Formula; Space group; System; Theory; Remark; Result
full-Heusler Li2CaSn; -; -; HSE06; -; magnetic moment 0.00 μB per atom
europium platinum germanide EuPtGe3; I4mm; -; PBE; -; "theoretical density 9.11 g/cm³; signed distance to the hull of all other phases (positive above) -18 meV atom⁻¹; E_coh per atom 4.40 eV per atom; total DOS at the Fermi energy 0.42 per eV per atom"
TmCu4Au intermetallic; F-43m; -; r2SCAN; -; volume 14.3 Å^3/atom
CsPdPO4; I4/mcm; -; r2SCAN+rVV10; -; bulk elastic modulus 30 GPa
yttrium orthovanadate; P4/nbm; spin polarization neglected; PBE; -; enthalpy of formation -2.94 eV per atom
RbRuTeO6; Imma; -; r2SCAN; -; theoretical E_gap 0.90 eV
NaFeZr2F11; C2/m; -; r2SCAN+U; the magnetic order is undecided; magnetic moment 0.00 μB per atom
ytterbium copper phosphide YbCuP; P63/mmc; -; r2SCAN; -; volume 17.6 Å^3/atom
potassium cobalt manganese oxide K2CoMnO4; C2221; -; r2SCAN; -; "theoretical density 3.41 g/cm³; signed distance to the hull of all other phases (positive above) 61 meV atom⁻¹; E_coh per atom 4.32 eV per atom; total DOS at the Fermi energy 0.10 per eV per atom"
K2Ca3Bi3 intermetallic; P63/mcm; -; PBE; -; enthalpy of formation -0.62 eV per atom
AlTcI3Cl4; P63mc; -; r2SCAN+rVV10; -; "largest atomic magnetic moment 1.98 μ_B; saturation magnetisation μ_0M_s 0.00 T"
YCuOSe; R-3m; -; a Pourbaix diagram (r2SCAN+rVV10, with tabulated energies of ions and oxides); -; "maximum percentage of non-O, non-H atoms lost to dissolution or gas evolution at pH 7 from −0.7 to 0.7 V 67 %; volume ratio of oxygen-containing solid products to the parent phase at its least stable potential between −0.7 and 0.7 V at pH 7 0.3; max. ΔG_pbx (pH 7, −0.7 to 0.7 V) 0.40 eV per atom"